Zn₃PtBa [I4mm, #107] by GGA-PBEsol → mean atomic volume 20.6 Å^3/atom
Hg₃Zn₅Be₂Te₁₀ [Pm, #6] by WC → mh* (harmonic average over directions) 0.138 mₑ
W₂Ti [I4/mmm, #139], (001) surface plane, 4.7 Å thick by HSE → computed band gap 0.00 eV
Sr2Pt2Al3 [C2/m], (100) surface, 14.6 Å film by r²SCAN → DOS within ~0.2 eV of EF 0.488 states/eV per atom
Ga₂Pt₂Ba [I4/mmm, #139], lanthanum-for-barium substitution (LaBa), substitution level 1/5 by r²SCAN → DOS within ~0.4 eV of EF 0.542 states/eV per atom
Al₃Cu₈Ru [P3m1, #156], neutral antisite ruthenium on the copper sublattice (RuCu) (site 1 of 8), 36-atom host supercell, chemical potentials taken from the elemental phases by GGA-PBEsol (remark: doubtful) → defect formation enthalpy ΔHf 0.26 eV
beta-TaLi₃O₄, platinum-for-lithium substitution (PtLi) (site 3 of 3), substitution level 1/12 by HSE → cell length a 8.259 Å, unit-cell edge length b 8.457 Å, unit-cell parameter c 9.906 Å, average distance from the impurity site to the 6 nearest atoms 2.373 Å, lattice volume change on a per-atom basis 5.752 %
Cs₂NH₅ [Cm, #8] by GGA-PBEsol → mean atomic volume 19.5 Å^3/atom
SrCsF₃ [R-3c, #167], neutral lithium at an interstitial site (Liᵢ), 30-atom host supercell, chemical potentials taken from the elemental phases by GGA-PBEsol → defect formation enthalpy ΔHf 1.50 eV
Li₂KSbSe₄ [I-42m, #121], (100) surface plane, 3.5 Å thick by mBEEF → ionization energy 6.19 eV
Al₄In₄As₃Sb₅ [Cm, #8], neutral copper at an interstitial site (Cuᵢ), 32-atom host supercell, chemical potentials taken from the elemental phases by HSE (remark: doubtful: it includes the strain energy of another functional's geometry) → defect formation enthalpy ΔHf 1.65 eV
δ′-NbN [P63/mmc], H substituting for N, 1 in 18 by SOGGA (remark: doubtful: it includes the strain energy of another functional's geometry) → substitution energy E_sub 2.93 eV
Cu2HgSnTe4 [Fmm2] by HSE12 → computed band gap 0.61 eV
Mo₂TaS₃Se₃ [Cm, #8], neutral interstitial selenium (Seᵢ), 27-atom supercell by r2SCAN+D3(BJ) → DOS within ~0.4 eV of EF 0.213 states/eV per atom
anti-bixbyite Mg₃N₂, germanium-for-nitrogen substitution (GeN) (site 2 of 2), substitution level 1/16 by HSE → computed energy gap between occupied and unoccupied states 0.899 eV, total magnetic moment per cell 1 μB, largest on-site spin moment 0.262 μB
Ga₂Ca₃Ge₄ [C2/m, #12], arsenic-for-germanium substitution (AsGe) (next to 1 Ga and 2 Ge), substitution level 1/12 by r²SCAN → cell length a 12.04 Å, unit-cell edge length b 4.067 Å, unit-cell parameter c 8.781 Å, average distance from the impurity site to the 3 nearest atoms 2.670 Å, lattice volume change on a per-atom basis 0.439 %
RuRbCl₆ [R-3m, #166], fluorine-for-chlorine substitution (FCl), substitution level 1/24 by r²SCAN → substitution energy E_sub -1.58 eV
Zr₃Se₄Te₂ [C2/m, #12], two-dimensional crystal, 2L by r2SCAN+D3(BJ) → cleavage energy 0.36 J m-2
D019 Ir₃W [P6₃/mmc, #194] by optB86b-vdW → DOS within ~0.4 eV of EF 0.585 states/eV per atom
GaNaAs [C2/m, #12], (001) surface plane, 14.2 Å thick by rVV10 → computed Eg^dir 0.559 eV
Ca2RhN2 [I4/mmm], (001) surface, 18.4 Å film by HSEsol → DOS within ~0.2 eV of EF 0.498 states/eV per atom
trigonal BaSi₂ by GGA-PBEsol → DOS within ~0.4 eV of EF 0.366 states/eV per atom
alpha′-InAg₃ by r²SCAN → cell length a 4.190 Å, ρ 9.895 g/cc, mean distance to the closest neighbouring atom 2.963 Å, average distance from In to its 12 nearest neighbors 2.963 Å [experiment: a = 4.144 Å (diffraction)]
Pd5Au [C2/m], (100) surface, 11.3 Å film by r²SCAN → mean distance to the closest neighbouring atom 2.770 Å, distance between the top and bottom atomic planes of the slab 9.263 Å, closest atom–atom distance 2.756 Å
TiMg₂O₄ [Pbam, #55], neutral vacancy on the titanium sublattice (VTi), 28-atom host supercell, chemical potentials taken from the elemental phases by PET-OMat-S (machine-learned potential) → defect formation enthalpy ΔHf 14.44 eV
PdCsCl₃ [Ibam, #72], (110) surface plane, 8.3 Å thick by TASK → computed band gap 1.63 eV
GaCa₃O [Pm-3m, #221], indium-for-gallium substitution (InGa), substitution level 1/8 by r2SCAN+SOC → DOS within ~0.4 eV of EF 0.512 states/eV per atom
AlPt₇ [Fm-3m, #225], neutral vacancy on the platinum sublattice (VPt) (next to 2 Al and 10 Pt), Al-rich case, periodic cell with 32 atoms by GGA-PBEsol → defect formation enthalpy ΔHf 0.78 eV
SrCuTeF [P4/nmm], Sb substituting for Te, 1 in 8 by GGA-PBEsol (remark: doubtful) → total magnetic moment per cell 0.323 μB, largest on-site spin moment 0.042 μB
InSbGeTe₄ [R3m, #160], two-dimensional crystal, 2L by rev-vdW-DF2 (remark: doubtful) → ionization energy 4.68 eV
ZnHfN2 [P3m1], (11-20) surface, 8.1 Å film by vdW-DF2 → electron affinity χ 2.27 eV
Pt₂W, thin film exposing the (010) face, t ≈ 8 Å, outermost Pt atoms replaced with Ir by HSE → computed band gap 0.00 eV